Computed values

compound, symmetry, case, method, volume [Å³ per atom], experiment
ordered W0.4Mo0.6O3, P2_1, spin-paired calculation, r2SCAN+U+rVV10, 13.3, -
Be4Si3BC3N, R3m, -, DFT (r2SCAN), 8.7, -
AgIn7Ga8Al16O48, P2, -, hybrid DFT (HSE06), 11.6, -
PtSbPo, P2_13, -, DFT (r2SCAN), 25.3, -
corundum-type In2O3, R-3c, -, r2SCAN+rVV10, 12.6, volume = 12.61 Å³/atom (diffraction)
CaScAl3O7, P2_1/c, -, hybrid DFT (HSE06), 12.5, -
Zr2Sn, Pnma, spin-paired calculation, DFT (r2SCAN), 22.4, -
La2Pd4Zn3, Cmce, -, DFT (r2SCAN), 18.9, -
Ca2Al2Hf2O9, Pbcn, -, DFT (r2SCAN), 12.5, -
Hf2(CN2)N2, P-3m1, -, DFT (r2SCAN), 12.3, -
KMo6N9, P-62m, -, DFT (r2SCAN), 13.1, -
Sr4HgAs2S2, I4/mmm, -, DFT (r2SCAN), 30.7, -
La8Bi7O28(AsO4), P2, -, DFT (r2SCAN), 14.8, -
Li5Zn2GaN4, I-4, -, DFT (r2SCAN), 9.4, -
AgNbF6, P42/mcm, -, DFT-PBEsol, 14.7, -
Mg2SnSeI4, Cmcm, -, DFT (r2SCAN), 42.8, -
Rb9Mg3H14F, I4/mcm, -, DFT (r2SCAN), 20.8, -
Dy3RuGa3, C2/m, -, DFT (r2SCAN), 21.7, -
PbMgIn4Te4I4, P3m1, -, r2SCAN+rVV10, 36.8, -
Tb3Au3GeSb3, R3c, -, DFT (r2SCAN), 23.9, -
CuGeAsS, R3m, -, DFT (r2SCAN), 20.1, -
CsLa2Ni4As4O2, I4/mmm, -, DFT (r2SCAN), 19.6, -
BaHfSeS2, Pnma, -, DFT (r2SCAN), 25.6, -
Pb2Hf5N4, R-3m, -, DFT (r2SCAN), 16.1, -
LuZnBe(PO4)F4, I-4m2, -, DFT (r2SCAN), 10.9, -
wurtz-stannite Ag2CdGeS4, -, -, r2SCANh, 23.0, -
TiMoRe2, Fm-3m, -, DFT (r2SCAN), 15.1, -
RbSbS3, P21, -, r2SCAN+rVV10, 29.3, -
CoRuOsAu2Al4, Cmcm, -, DFT (r2SCAN), 13.9, -
NaBa2La2Zn12, I4/mmm, -, r2SCAN+rVV10, 23.5, -
ZrTiO4, P2, -, DFT (r2SCAN), 11.3, -
TaMo7Ge8Si8, P4mm, -, DFT (r2SCAN), 15.1, -